Computed values

When orthorhombic BaSrCaF6 (Imm2) is calculated with r2SCAN, the mean electronic relative permittivity is 2.225 and the long-wavelength refractive index (mean over directions) is 1.492. In the lab, BaSrCaF6 (alloy, Fm-3m) shows a refractive index of 1.4458 (at 1539 nm, prism critical-angle refractometry).

When Sr2TiSnO6 (C2/m) is calculated with PBEsol, the lowest optical phonon at the zone centre (negative if imaginary) is 60.91 cm⁻¹, the mean electronic relative permittivity is 5.013 and the long-wavelength refractive index (mean over directions) is 2.239.

We ran HSE06 on Li4Cu (I4/mmm) and found that its formation energy is 0.01 eV per atom.

We ran r2SCAN on tetragonal SrPdGa3 (I4mm) (constrained to the SrPdAl3 lattice) and found that its computed band gap is 0.00 eV.

When cubic Ti6CuPd (Pm-3) is calculated with EAM (force field), the bulk modulus is 106 GPa.

We ran BLYP on WC-type HfS (P-6m2) and found that its density of states within about 0.2 eV of the Fermi level is 0.076 states/eV per atom.

When Na2Mg2SbBi (P4mm) is calculated with PBEsol, the formation energy is -0.46 eV per atom.

We ran r2SCAN on triclinic AgCuZnSiTe2Se2 (P1) and found that its volume is 25.3 Å³ per atom.

When monoclinic CaMg3H4N4 (P2) is calculated with PBEsol, the lattice constant a is 4.769 Å, the lattice constant b is 4.530 Å, the lattice constant c is 5.785 Å, the density is 2.302 g/cm³, the mean distance to the nearest neighbour is 1.429 Å and the β of the conventional cell is 92.87 °.

We ran r2SCAN on Cd2SeS (P3m1) (2 + 2 superlattice) and found that its mean lattice thermal conductivity at 300 K is 7.140 W/(m K), its lattice thermal conductivity across the c axis at 300 K is 7.529 W/(m K), its lattice thermal conductivity along the c axis at 300 K is 6.360 W/(m K) and its mean lattice thermal conductivity at 300 K with a single isotope of each element is 7.354 W/(m K).

We ran HSE06 on orthorhombic Sr2PdPtGe6 (Amm2) and found that its volume is 20.6 Å³ per atom.

When orthorhombic Ti2NbAl5 (Pmm2) is calculated with r2SCAN+rVV10, the density of states within about 0.2 eV of the Fermi level is 0.436 states/eV per atom.

When rhombohedral BaSrZr2O6 (R3) is calculated with r2SCAN, the volume is 15.6 Å³ per atom.

When monoclinic Be2Zn2Te3Se (Pm) is calculated with r2SCAN, the volume is 24.0 Å³ per atom.

We ran HSE06 on rhombohedral Y2ScGaN4 (R3m) and found that its computed smallest direct gap is 2.438 eV.

When orthorhombic In2Al3As2Sb3 (Imm2) is calculated with M06, the computed band gap is 1.54 eV.

We ran PBEsol on trigonal Sr3NbSn2O9 (P-3m1) and found that its volume is 13.5 Å³ per atom.

When orthorhombic V2Fe (Cmcm) is calculated with MACE-MPA-0 (machine-learned potential), the shear modulus (Hill average) is 75.05 GPa, the Young's modulus (Hill average) is 199.4 GPa, the Poisson's ratio (Hill average) is 0.329, the longitudinal speed of sound in a polycrystal is 6.467 km/s, the transverse speed of sound in a polycrystal is 3.267 km/s and the elastic Debye temperature is 470.9 K.

When hexagonal diamond Si (P63/mmc) (biaxial ε∥ = +2%, (11-20) plane) is calculated with SCC-DFTB (tight binding), the energy relative to the unstrained cell is 10.66 meV/atom and the mean in-plane stress, positive in tension is 4.107 GPa.

We ran HSE06 on orthorhombic LaNi4Ga (Cmmm) and found that its volume is 14.6 Å³ per atom.

We ran PET-OMAD-S+D3(BJ) (machine-learned potential) on alpha-WCl6 and found that its volume is 23.4 Å³ per atom. Experimentally, it has a volume of 25.50 Å³/atom (diffraction).

When Pd2Ag2Al (I4/mmm) is calculated with PET-MAD-S 1.6 (machine-learned potential) (remark: without LO-TO splitting), the highest zone-center phonon is 314 cm⁻¹.

When tetragonal AgAl (P4/nmm) is calculated with HSE06, the volume is 16.8 Å³ per atom. Measurements on AgAl (R-3m) find a volume of 17.18 Å³/atom (diffraction).

When cubic PoO2 (Fm-3m) is calculated with LDA+SOC (remark: without LO-TO splitting), the highest zone-center phonon is 456 cm⁻¹.